compound, space group, case, theory, remark, result, measured
In2S3, R-3c, +0.75% uniaxial strain along [0001], HSE06, -, computed band-gap energy 1.45 eV, unstrained In2S3 (I41/amd): band gap 2.1 eV
BaZnCd6 intermetallic, P4/mmm, +2% biaxial strain parallel to (110), HSE06, -, computed band-gap energy 0.00 eV, -
Pb2HgSe2Te, Cm, -, r2SCAN, -, V/N 31.2 Å³ per atom, -
TiNi2Pd intermetallic, P4/mmm, -, HSE06, doubtful: it includes the strain energy of another functional's geometry, heat of formation -0.49 eV per atom, -
V2MoSe4Te2, P3m1, -, HSE06, -, computed band-gap energy 0.00 eV, -
Cs2HgSe2, C2/m, +1.2% biaxial strain in the (001) plane, HSE06, -, computed min. direct gap 2.568 eV, "unstrained Cs2HgSe2 (Pbam): band gap 2.9 eV (powder, diffuse reflectance)"
Mg4WTe3O16, C2, -, GLLB-SC, doubtful, reciprocal of the direction-averaged inverse hole effective mass 6.223 m0, -
C2H6Cd, P2_1/c, at 1 gigapascals, r2SCAN+D3(BJ)-ATM, -, computed min. direct gap 4.239 eV, -
NaLi2Rh3Se6 (sodium lithium rhodium selenide), R-3, -, TPSS, -, computed band-gap energy 0.70 eV, -
Cs2UO4, I4/mmm, -, r2SCAN+D3(BJ), -, V/N 20.4 Å³ per atom, -
chromium disilicide (CrSi2), Fddd, "[010], [100] shear strain component = +2.25%", LDA, -, strain energy E_s 3.175 meV per atom; tangential stress 3.969 GPa, -
Ru2AgCu3 intermetallic, Amm2, +3% axial strain in the [001] direction, PET-OMat-S (machine-learned potential), -, strain energy E_s 4.340 meV per atom; applied uniaxial stress (σ > 0 for tension) 3.227 GPa, -
BeHg5S4Te2, P3m1, at the lattice parameters of BeCd5S4Te2, r2SCAN, -, mean NN distance 2.496 Å; average distance from the Hg site to its 4 nearest neighbors 2.618 Å, -
Sc3RhIr2Ge3 (scandium rhodium iridium germanide), Amm2, -, r2SCAN, -, volumetric mass density 9.420 g/cm3; mean NN distance 2.613 Å; unit-cell parameter a 3.865 Å; unit-cell edge length b 11.52 Å; unit cell dimension c 6.650 Å; average distance from the Ir site to its 12 nearest neighbors 2.843 Å, -
Y6Ru4ZnCd intermetallic, P4/mmm, -2.25% axial strain in the [001] direction, optPBE-vdW, -, mean density of states in a window of roughly ±0.4 eV centred on E_F 0.643 states/eV per atom, -
SrPd4O8 (strontium palladium oxide), R-3m, -, r2SCAN, -, volumetric mass density 5.431 g/cm3; mean NN distance 2.077 Å; unit-cell parameter a 6.190 Å; unit cell dimension c 17.73 Å; average distance from the Sr site to its 6 nearest neighbors 2.563 Å, -
YNi4Cd, F-43m, -1% biaxial strain in the (001) plane, PBEsol, -, V/N 13.7 Å³ per atom, -
SrHOBr, P6_3mc, -, r2SCAN, -, heat of formation -2.26 eV per atom, -
CaGa4O7 (calcium gallium oxide), C2/c, +0.5% axial strain in the [010] direction, GFN1-xTB (tight binding), -, V/N 13.3 Å³ per atom, unstrained CaGa4O7 (C2/c): volume 13.36 Å³/atom (diffraction)
WRuCu, I4mm, -, MACE-MPA-0 (machine-learned potential), -, lowest ω_opt(Γ) (< 0 if imaginary) 106.7 1/cm, -
Bi4SSeTe4, R3m, "uniaxial strain ∥ [11-20]: +2%, transverse dimensions constant", rev-vdW-DF2, -, strain energy E_s 2.835 meV per atom; applied uniaxial stress (σ > 0 for tension) 1.414 GPa, -
SiGe4, R-3m, at 1.5 gigapascals, r2SCAN, doubtful, conduction-band effective mass 0.28 m0, -
molybdic oxide (MoO3), Cmcm, -, rVV10, doubtful, unit-cell edge length b 14.41 Å, -
ScPd2Sb (scandium palladium antimonide), Fm-3m, -, HSE06, -, mean density of states in a window of roughly ±0.2 eV centred on E_F 0.202 states/eV per atom; Fermi velocity averaged over the Fermi surface 5.808 10⁵ m/s, -